Simulation summary

| compound | space group | functional | remark | result | expt. |
|---|---|---|---|---|---|
| trigonal Ge2S3I2 | P-3 | r2SCAN+rVV10 | - | calculated least direct gap 2.66 eV; calculated band gap with spin-orbit coupling 2.48 eV | - |
| orthorhombic Na6Fe2(CO3)4(SO4) | Fddd | HSE | - | calculated least direct gap 4.13 eV | - |
| rhombohedral CsPt2Se3 | R-3m | HSE | - | calculated least direct gap 1.76 eV; calculated band gap with spin-orbit coupling 1.59 eV; calculated least direct gap with spin-orbit coupling 1.59 eV | - |
| orthorhombic CsPrMo2O8 | Pccm | HSE | 4f levels left out | calculated least direct gap 5.09 eV | - |
| rhombohedral BiNi2ScO6 | R3 | r2SCAN+U | - | calculated least direct gap 1.62 eV; calculated band gap with spin-orbit coupling 1.54 eV | - |
| monoclinic K2CrPu3O12 | C2/m | r²SCAN | - | calculated least direct gap 0.64 eV; calculated band gap with spin-orbit coupling 0.54 eV | - |
| monoclinic Ba(BrO3)2 | C2/c | r²SCAN | - | calculated least direct gap 4.88 eV | - |
| CaBi2S4 | Pnma | HSE | - | calculated least direct gap 2.16 eV; calculated band gap with spin-orbit coupling 1.43 eV; calculated least direct gap with spin-orbit coupling 1.47 eV | - |
| KNiAsCl6 | P312 | HSE | - | calculated least direct gap 3.81 eV | - |
| monoclinic AgSO3F | C2/m | r2SCAN+rVV10 | - | calculated least direct gap 3.22 eV | - |
| monoclinic Cs2RbGe2Br7 | C2/m | HSE | - | calculated least direct gap 1.76 eV; calculated band gap with spin-orbit coupling 1.70 eV | - |
| cubic Ba2InOsO6 | Fm-3m | HSE | - | calculated least direct gap 2.63 eV | - |
| Heusler Ru2HfSn | - | HSE | - | calculated least direct gap 0.40 eV; calculated band gap with spin-orbit coupling 0.33 eV; calculated least direct gap with spin-orbit coupling 0.37 eV | - |
| La(NO3)3 | P21/c | HSE | - | calculated least direct gap 5.33 eV; calculated band gap with spin-orbit coupling 5.31 eV | - |
| rhombohedral LiPd2S3 | R-3m | HSE | - | calculated least direct gap 1.20 eV; calculated band gap with spin-orbit coupling 1.19 eV | - |
| tetragonal CsNa2MnO4 | I-42m | HSE | - | calculated least direct gap 3.72 eV | - |
| monoclinic CdReO4F | C2/m | HSE | - | calculated least direct gap 5.34 eV; calculated band gap with spin-orbit coupling 5.28 eV; calculated least direct gap with spin-orbit coupling 5.32 eV | - |
| monoclinic Mg2TaN3 | C2/m | HSE | - | calculated least direct gap 2.54 eV; calculated band gap with spin-orbit coupling 2.11 eV; calculated least direct gap with spin-orbit coupling 2.54 eV | - |
| CsCuF6 | R-3m | HSE | - | calculated least direct gap 2.83 eV; calculated band gap with spin-orbit coupling 2.74 eV | - |
| trigonal CaSnF6 | P312 | HSE | - | calculated least direct gap 8.08 eV; calculated band gap with spin-orbit coupling 8.02 eV; calculated least direct gap with spin-orbit coupling 8.07 eV | - |
| C3H13CaO11P | P21 | HSE | - | calculated least direct gap 6.90 eV; calculated band gap with spin-orbit coupling 6.69 eV | - |
| (NH4)2CdNi(SCN)6 | P21/c | HSE | - | calculated least direct gap 4.39 eV | - |
| triclinic LaAlO3 | P-1 | r²SCAN | - | calculated least direct gap 4.96 eV | LaAlO3 (R-3c): band gap = 5.6 eV (single crystal, optical measurement) |
| Li2CoO3 | C2/m | HSE | - | calculated least direct gap 2.82 eV | - |